First-principles data

ordered In0.5Al0.5Sb [P3m1]; GGA-PBEsol; calculated widest band gap in the vicinity of the Fermi level 0.408 eV; calculated gap between the highest occupied and lowest unoccupied levels 0.408 eV
SnSi2Ge3 [I-4m2]; HSE06@PBE; calculated widest band gap in the vicinity of the Fermi level 0.763 eV; calculated gap between the highest occupied and lowest unoccupied levels 0.763 eV
HfTi2GeO8 [P2/m]; GGA-PBE; calculated widest band gap in the vicinity of the Fermi level 1.662 eV; calculated gap between the highest occupied and lowest unoccupied levels 1.662 eV
ilmenite-type zinc metagermanate [R-3], In atom occupying a Ge lattice site, 1 in 8; PBEsol+D3; calculated widest band gap in the vicinity of the Fermi level 1.817 eV; calculated gap between the highest occupied and lowest unoccupied levels 0.000 eV
In3GaO6 [R3]; r²SCAN; calculated widest band gap in the vicinity of the Fermi level 1.747 eV; calculated gap between the highest occupied and lowest unoccupied levels 1.747 eV
MgZn2S2Se [P3m1]; HSE06@PBE; calculated widest band gap in the vicinity of the Fermi level 2.885 eV; calculated gap between the highest occupied and lowest unoccupied levels 2.885 eV
scandium indium nitride (Sc5InN6) [Cmmm], O atom occupying a N lattice site (site 3 of 4), 1 in 12; WC; calculated widest band gap in the vicinity of the Fermi level 0.359 eV; calculated gap between the highest occupied and lowest unoccupied levels 0.000 eV
lithium tantalum oxide (Li5TaO5) [C2/m], neutral Li vacancy (site 1 of 3), 33-atom cell; WC; calculated widest band gap in the vicinity of the Fermi level 3.798 eV; calculated gap between the highest occupied and lowest unoccupied levels 0.000 eV
WSSe [Pm]; GFN1-xTB (tight binding) (remark: doubtful: it relaxed to a cell whose proportions differ from the given one's by over 8%); calculated widest band gap in the vicinity of the Fermi level 1.493 eV; calculated gap between the highest occupied and lowest unoccupied levels 1.493 eV; vs experimental value: WSSe (P3m1): optical gap 1.89 eV (film, 1 layer, 4 K, reflectance contrast and photoluminescence)
ordered Sc0.75In0.25N [Pm-3m], neutral In-on-Sc antisite, 32-atom cell; B3LYP+D3(BJ)-ATM; calculated widest band gap in the vicinity of the Fermi level 1.885 eV; calculated gap between the highest occupied and lowest unoccupied levels 1.885 eV
2H-molybdenum(IV) sulfide [P6_3/mmc], Bi atom occupying a S lattice site, 1 in 16; HSE; calculated widest band gap in the vicinity of the Fermi level 0.734 eV; calculated gap between the highest occupied and lowest unoccupied levels 0.000 eV; M_tot per cell 1 μ_B; highest spin magnetic moment among all atomic sites 0.213 μ_B
ScAlO3 [R3c], neutral Sc vacancy, 40-atom cell; LDA; calculated widest band gap in the vicinity of the Fermi level 4.239 eV; calculated gap between the highest occupied and lowest unoccupied levels 0.000 eV
ordered ZnS0.5Se0.5 [R3m], neutral Se-on-S antisite (site 2 of 2), 32-atom cell; GGA-PBEsol; calculated widest band gap in the vicinity of the Fermi level 1.393 eV; calculated gap between the highest occupied and lowest unoccupied levels 1.393 eV
ordered Cd0.5Zn0.5SnO3 [R3]; GGA-PBE; calculated widest band gap in the vicinity of the Fermi level 1.091 eV; calculated gap between the highest occupied and lowest unoccupied levels 1.091 eV
ordered In0.25Ga0.75N [P3m1], O atom occupying a N lattice site (site 1 of 4), 1 in 16; PW91; calculated widest band gap in the vicinity of the Fermi level 0.689 eV; calculated gap between the highest occupied and lowest unoccupied levels 0.000 eV; vs experimental value: In0.25Ga0.75N (alloy, P63mc): band gap 2.55 eV (film, 105 nm, 295 K, optical transmission)
beta-indium(II) selenide [P6_3/mmc]; HSEsol; calculated widest band gap in the vicinity of the Fermi level 1.095 eV; calculated gap between the highest occupied and lowest unoccupied levels 1.095 eV; vs experimental value: band gap 1.34 eV (single crystal, 17 K, optical absorption edge)
CdP2 (cadmium diphosphide) [I4_122], Ge atom occupying a P lattice site, 1 in 16; GGA-PBEsol; calculated widest band gap in the vicinity of the Fermi level 0.536 eV; calculated gap between the highest occupied and lowest unoccupied levels 0.000 eV; vs experimental value: undoped CdP2 (phase not stated): band gap 2.02 eV
NaMgBO3 [C2/c], neutral B vacancy, 36-atom cell; HSE; calculated widest band gap in the vicinity of the Fermi level 3.059 eV; calculated gap between the highest occupied and lowest unoccupied levels 1.964 eV; M_tot per cell 3 μ_B; highest spin magnetic moment among all atomic sites 0.913 μ_B
In5AlP6 [Pm], As substituting for P (site 3 of 6), 1 in 12; PBE+D4; calculated widest band gap in the vicinity of the Fermi level 0.601 eV; calculated gap between the highest occupied and lowest unoccupied levels 0.601 eV
W2Mo2Se7Te [P3m1]; GGA-PBE; calculated widest band gap in the vicinity of the Fermi level 0.603 eV; calculated gap between the highest occupied and lowest unoccupied levels 0.603 eV
barium zirconium oxide (Ba3Zr2O7) [I4/mmm], P atom occupying an O lattice site (site 3 of 3), 1 in 14; GGA-PBEsol; calculated widest band gap in the vicinity of the Fermi level 1.678 eV; calculated gap between the highest occupied and lowest unoccupied levels 0.000 eV
SnSi5C6 [P3m1], N atom occupying a C lattice site (site 2 of 6), 1 in 24; GGA-PBE; calculated widest band gap in the vicinity of the Fermi level 0.353 eV; calculated gap between the highest occupied and lowest unoccupied levels 0.000 eV
scheelite-type hafnium germanate; HSE06@PBE; calculated widest band gap in the vicinity of the Fermi level 5.988 eV; calculated gap between the highest occupied and lowest unoccupied levels 5.988 eV
ordered Cd0.5Zn0.5O [P3m1], Bi atom occupying a Cd lattice site, 1 in 9; GGA-PBEsol; calculated widest band gap in the vicinity of the Fermi level 0.788 eV; calculated gap between the highest occupied and lowest unoccupied levels 0.000 eV